When tetragonal Y2CuZnSb2O2 (space group P-4m2) is calculated with BEEF-vdW, the formation energy per atom is -1.7 eV per atom.
When cubic ordered Mg0.25Zn0.75O (space group P-43m) is calculated with MN15, the calculated minimum direct band gap is 4.779 eV. Experimentally, Mg0.25Zn0.75O (alloy, P63mc) has a band gap of 3.83 eV (film, optical absorption).
We ran rVV10 on 1T-TiS2 (space group P-3m1) (remark: without LO-TO splitting) and found that its ω_max(Γ) is 349 1/cm.
When orthorhombic Zr4CN3 (space group Pmmm) is calculated with HSE06 hybrid DFT, the near-Fermi-level density of states (DOS, window half-width ≈ 0.2 eV) is 0.263 states/eV per atom, the modulus of rigidity (Hill average) is 177.2 GPa, the VRH-averaged elastic modulus E is 434.6 GPa, the Poisson's ratio from the Hill-averaged bulk and shear moduli is 0.226, the longitudinal sound velocity v_l (polycrystalline) is 8.357 km s⁻¹ and the polycrystalline transverse sound velocity is 4.972 km s⁻¹.
When cubic CdRhNiIn (space group F-43m) is calculated with r2SCAN meta-GGA, the cell volume per atom is 16 Å3/atom.
When orthorhombic Sr2CuIrIn4 (space group Amm2) is calculated with PET-OMat-S (machine-learned potential), the bulk modulus B_0 is 49 GPa.
We ran r²SCAN+SOC on tetragonal TiTa2 (space group I4/mmm) and found that its near-Fermi-level density of states (DOS, window half-width ≈ 0.2 eV) is 1.751 states/eV per atom, its Fermi velocity averaged over the Fermi surface is 3.218 10⁵ m/s, its ħω_p (directional average) is 5.936 eV, its ħω_p,ab is 6.435 eV, its intraband plasma energy for polarisation parallel to the c axis is 4.783 eV and its orientationally averaged ρλ figure of merit is 5.413 10⁻¹⁶ Ω m².
We ran r2SCAN meta-GGA on Nb2V3Al (space group R-3m) (-1.2% biaxial strain in the (11-20) plane) (remark: without LO-TO splitting) and found that its ω_max(Γ) is 469 1/cm.
We ran r²SCAN+D3(BJ)-ATM on monoclinic Zn2HgO3 (space group C2/m) and found that its cell volume per atom is 12 Å3/atom.
We ran HSE06 hybrid DFT on tetragonal PdPtAgZn (space group I4/mmm) and found that its formation energy per atom is -0.4 eV per atom.
When FeRhCoSi (space group F-43m) (+1% uniaxial strain along [001]) is calculated with MACE-MPA-0 (machine-learned potential), the E_strain is 0.290 meV/atom and the uniaxial stress (+ tensile, − compressive) is 0.730 GPa.
We ran optB88-vdW on tetragonal BaRa2PbF8 (space group P4/mmm) (remark: doubtful: it includes the strain energy of another functional's geometry) and found that its formation energy per atom is -3.7 eV per atom.
When rhombohedral WPd4 (space group R-3m) is calculated with HSE06 hybrid DFT, the lowest optical-branch frequency at the BZ center (negative for an imaginary mode) is 50.63 1/cm.
We ran MACE-MPA-0+D3(BJ) (machine-learned potential) on monoclinic La2SeSO6Cl2 (space group Pm) and found that its bulk modulus B_0 is 39 GPa.
We ran HSE06 hybrid DFT on monoclinic Pd4Au (space group C2/m) and found that its lowest optical-branch frequency at the BZ center (negative for an imaginary mode) is 42.79 1/cm.
When cubic In2Ge2S7 (space group Fd-3m) is calculated with HSE06 hybrid DFT (remark: without LO-TO splitting), the ω_max(Γ) is 405 1/cm.
We ran PET-OMAD-S (machine-learned potential) on monoclinic AuAlS2 (space group C2) (remark: without LO-TO splitting) and found that its ω_max(Γ) is 447 1/cm.
We ran DFT (PBEsol) on tetragonal Ca2LaNi (space group P4mm) (remark: without LO-TO splitting) and found that its ω_max(Γ) is 173 1/cm.
We ran DFT (PBEsol) on hexagonal Ag5Sn (space group P-62m) ((0001) in-plane biaxial strain of -1%) (remark: without LO-TO splitting) and found that its ω_max(Γ) is 164 1/cm.
We ran mBEEF on cubic Ti3Ge (space group Pm-3m) and found that its calculated E_g is 0.0 eV.
When orthorhombic Ir2CuAgAl4 (space group C222) is calculated with r2SCAN meta-GGA, the near-Fermi-level density of states (DOS, window half-width ≈ 0.2 eV) is 0.076 states/eV per atom.
When orthorhombic TaIr (space group Cmmm) (constrained to the VIr lattice) is calculated with DFT-LDA, the near-Fermi-level density of states (DOS, window half-width ≈ 0.2 eV) is 0.633 states/eV per atom and the Fermi velocity averaged over the Fermi surface is 4.331 10⁵ m/s.
We ran r2SCAN meta-GGA on NiAs-type AlAs (space group P63/mmc) and found that its near-Fermi-level density of states (DOS, window half-width ≈ 0.2 eV) is 0.165 states/eV per atom, its Fermi velocity averaged over the Fermi surface is 6.934 10⁵ m/s and its total energy per atom referenced to the zinc-blende (B3) structure is 319.3 meV/atom.
We ran r2SCAN meta-GGA on tetragonal ZnSc2SnN4 (space group I-4) (remark: without LO-TO splitting) and found that its ω_max(Γ) is 638 1/cm.
We ran HSE06 hybrid DFT on rhombohedral ordered Ge0.875Si0.125 (space group R3m) and found that its calculated minimum direct band gap is 0.860 eV.
When cubic In2AuAg (space group Fm-3m) (constrained to the Mg2AuAg lattice) is calculated with r²SCAN+SOC (remark: doubtful), the Fermi velocity averaged over the Fermi surface is 10.06 10⁵ m/s.
We ran r²SCAN+rVV10 on La2AlNiO6 (space group C2/m) and found that its formation energy per atom is -3.1 eV per atom.
When orthorhombic In5AlAs6 (space group Pmm2) is calculated with r2SCAN meta-GGA, the lowest optical-branch frequency at the BZ center (negative for an imaginary mode) is 42.22 1/cm, the directionally averaged lattice thermal conductivity κ_L at room temperature is 15.00 W/m-K and the isotopically pure lattice thermal conductivity κ_pure at room temperature, averaged over x, y and z is 15.02 W/m-K.
When rhombohedral LaGaCO (space group R-3m) is calculated with DFT (PBEsol), the cell volume per atom is 15 Å3/atom.
When rhombohedral zinc silicon arsenide (space group R3m) (P = 1.5 GPa) is calculated with PET-OMat-S (machine-learned potential), the lowest optical-branch frequency at the BZ center (negative for an imaginary mode) is 56.88 1/cm.
We ran SCAN on CoRh2Au (space group I-4m2) and found that its net spin moment is 1.0 μB per atom.
When orthorhombic Au6LiAg (space group Cmmm) is calculated with AM05 (remark: doubtful: it includes the strain energy of another functional's geometry), the enthalpy of mixing ΔH_mix from the I4/mmm end members Au3Ag and Au3Li is 2.925 meV/atom.